DFT results

crystal, space group, system, theory, remark, work function [eV], experimental value
Hf2CN(10-10), "P-3m1, No. 164", d_slab = 5.5 Å, r2SCAN+SOC, -, 3.55, -
HfNi4As2, -, "slab cut parallel to the (001) plane, about 8 Å thick, orientation given in the ordered crystal's axes, with iron in place of the outermost nickel", r2SCAN+rVV10, -, 4.25, -
half-Heusler ScAuSn, F-43m, "(110) surface, 11.3 Å film", PBE, -, 4.13, -
PdAl2, Fm-3m, "(111) surface, 13.7 Å film", PBE, -, 4.21, -
Bi3Se4, -, two-dimensional crystal, LDA, -, 4.74, -
Cu(111), -, d_slab = 12.4 Å, PBEsol, -, 5.00, "work function 4.76 eV ((111) face, photoelectric)"
TiSe(001), "Pnma, No. 62", d_slab = 12.3 Å, PBE, -, 3.96, -
delta-Al3Ni2(0001), "P-3m1, No. 164", d_slab = 19.6 Å, r2SCAN, -, 4.33, -
MoRe(10-10), "R-3m, No. 166", d_slab = 4.8 Å, PBE, -, 4.43, -
GeTe, -, "(10-10) film, about 7 Å thick, with Se for the outermost Te", HSEsol, "doubtful: the step to a band edge, which was taken from another method's bands, may not hold here", 4.76, -
CoFe, -, "slab cut parallel to the (110) plane, ~10 Å thick, outermost Fe replaced by Pt", PBE, -, 5.34, -
WC-type NbN(11-20), -, d_slab = 10.3 Å, optB88-vdW, -, 4.41, NbN (phase not stated): work function 3.92 eV
LaTh3Zn2(110), "Fmm2, No. 42", d_slab = 7.3 Å, PBEsol, -, 3.23, -
1T'-MoTe2, -, "two-dimensional crystal, number of layers: 1", PBE+D3(BJ), -, 4.44, "MoTe2 (1T' (monoclinic), P21/m): work function 4.5 eV (film, UPS)"
NiSi, -, "slab cut parallel to the (001) plane, ~11 Å thick, outermost Ni replaced by Pd", revPBE, -, 4.42, -
FeMo2, P-3m1, "(11-20) surface, 8.7 Å film", PW91, -, 4.31, -
W(111), -, d_slab = 4.6 Å, optB86b-vdW, doubtful, 4.20, "work function 4.46 eV (single crystal, (111) face, field emission)"
PdSe2(111), "Pa-3, No. 205", d_slab = 7.2 Å, PBEsol, -, 5.47, "PdSe2 (puckered pentagonal layered, Pbca): work function 4.88 eV (film, 20 layers, Kelvin probe force microscopy)"
NbO, -, "slab cut parallel to the (110) plane, slab thickness of about 8 Å", PBE, -, 3.41, -
Fe2Ni3Al5(010), "C2/m, No. 12", d_slab = 7.9 Å, PBE, doubtful, 4.92, -
tetragonal WSi2(001), "I4/mmm, No. 139", d_slab = 3.9 Å, PBEsol, -, 4.51, WSi2 (I4/mmm): work function 4.7 eV (300 K)
NbSSe, "P-3m1, No. 164", "two-dimensional crystal, 4 monolayers", optB88-vdW, -, 5.86, -
NiAs-type CrSb(11-20), -, d_slab = 8.0 Å, PBE, -, 4.57, -
TaW(010), "Cmmm, No. 65", d_slab = 9.2 Å, PBE, -, 4.75, -
Au, -, "(001) film, about 10 Å thick, with Fe for the outermost Au", LDA, -, 3.98, -
RuIrGe2(010), "Pmn21, No. 31", d_slab = 5.9 Å, PBEsol, -, 4.99, -
mohite (Cu2SnS3), -, "(010) face, d_slab = 11.6 Å", PBE, "doubtful: the cells may differ in a second way, such as a distortion that only some of them made, so their differences needn't come from the stated change", 4.87, -
ScSbSe2Te, R3m, "sheet, 2 layers", LDA, doubtful, 5.75, -
Ag(111), -, d_slab = 4.8 Å, revPBE, -, 4.39, "work function 4.6 eV (fcc, (111) face, 300 K, UPS secondary electron cutoff)"
Fe2SeTe(100), "Pmmn, No. 59", d_slab = 5.8 Å, PBEsol, -, 4.65, -
RuNiAl2, P4/mmm, "(110) surface, 8.4 Å film", PBE, -, 4.78, -
ZrC, -, "slab cut parallel to the (001) plane, ~9 Å thick, outermost Zr replaced by V", revPBE, -, 4.34, -